D03 Fe3Ge was studied in r2SCAN+rVV10, where its volume equals 11.8 Å³/atom. In the lab, Fe3Ge (P63/mmc) shows a volume of 12.21 Å³/atom (diffraction).
MgTe (F-43m) (+2% uniaxial strain along [110], other dimensions held) was studied in DFT-HSE06, where its calculated VBM–CBM gap equals 3.10 eV. As measured, unstrained MgTe (F-43m) has a band gap of 3.5 eV (quoted in the Experimental column of Table 1).